Calculated properties

r²SCAN run on Cu3Au5 (Cmmm) finished: colour CIELAB (L*) = 82, colour CIELAB (a*) = 2, colour CIELAB (b*) = 12, colour CIELAB (C*) = 12
r²SCAN run on CuAu₅Al₄ (Immm) finished: interband ε2 (0.5 eV) = 61, interband ε2 (0.75 eV) = 42, interband ε2 (1 eV) = 28, interband ε2 (1.25 eV) = 26, interband ε2 (1.5 eV) = 24, interband ε2 (2 eV) = 20
r2SCAN+rVV10 run on La₅Si₂Bi₂ (Cmce) finished: electrons per atom (filled shells, La 5d) = 2.1, band centre from the Fermi level (filled shells, La 5d) = -1.89 eV, electrons per atom (filled shells, La 4f) = 0.1, band centre from the Fermi level (filled shells, La 4f) = -1.51 eV, electrons per atom (filled shells, Si 3p) = 2.9, band centre from the Fermi level (filled shells, Si 3p) = -2.03 eV
r2SCAN+rVV10 run on Y₆Ge₂As₃Te (C2/m) finished: states at the Fermi level per eV per atom of its element (Y 4d) = 0.26, states at the Fermi level per eV per atom of its element (Ge 4s) = 0.003, states at the Fermi level per eV per atom of its element (Ge 4p) = 0.75, states at the Fermi level per eV per atom of its element (As 4s) = 0.002, states at the Fermi level per eV per atom of its element (As 4p) = 0.13, states at the Fermi level per eV per atom of its element (Te 5s) = 0.001
r2SCAN+rVV10 run on plumbous oxide (PbO) (Pnma) finished: volume = 18.8 Å³/atom [experiment: PbO (P4/nmm): volume 19.83 Å³/atom (295 K, diffraction)]
r²SCAN run on A15 V3Ge (Pm-3n) finished: Curie Weiss temperature = 9.2 K
r²SCAN run on LiTiVSe₄ (Cm) finished: electrons per atom (filled shells, Ti 3d) = 2.6, band centre from the Fermi level (filled shells, Ti 3d) = -2.99 eV, electrons per atom (filled shells, V 3d) = 3.7, band centre from the Fermi level (filled shells, V 3d) = -1.89 eV, electrons per atom (filled shells, Se 4p) = 4.7, band centre from the Fermi level (filled shells, Se 4p) = -3.03 eV
r2SCAN+rVV10 run on C₄H₃N₂O₃PZn (P2₁/c) finished: elastic constant (C11) = 81.2 GPa, elastic constant (C12) = 10.9 GPa, elastic constant (C13) = 40.9 GPa, elastic constant (C22) = 21.5 GPa, elastic constant (C23) = 23.7 GPa, elastic constant (C33) = 113 GPa
r2SCAN with spin–orbit coupling run on KCdSeF (P6₃mc) finished: valence spin splitting = 0.00 meV, conduction spin splitting = 0.00 meV, conduction spin splitting coefficient α = 0.19 eV Å
r2SCAN+rVV10 run on C₁₄H₁₄BrNO₄ (P2₁) finished: electron mass (along b) = 9.6 m_e
r²SCAN run on LaY₂Fe (Pnma) finished: states at the Fermi level per eV per atom of its element (La 5d) = 0.76, states at the Fermi level per eV per atom of its element (La 4f) = 0.079, states at the Fermi level per eV per atom of its element (Y 4d) = 0.82, states at the Fermi level per eV per atom of its element (Fe 3d) = 0.84
r²SCAN run on ordered Sc₃Ga₀.₅Al₀.₅ (P4/mmm) finished: electrons per atom (filled shells, Sc 3d) = 1.9, band centre from the Fermi level (filled shells, Sc 3d) = -1.11 eV, electrons per atom (filled shells, Ga 4s) = 1.3, band centre from the Fermi level (filled shells, Ga 4s) = -6.38 eV, electrons per atom (filled shells, Ga 4p) = 2.9, band centre from the Fermi level (filled shells, Ga 4p) = -1.90 eV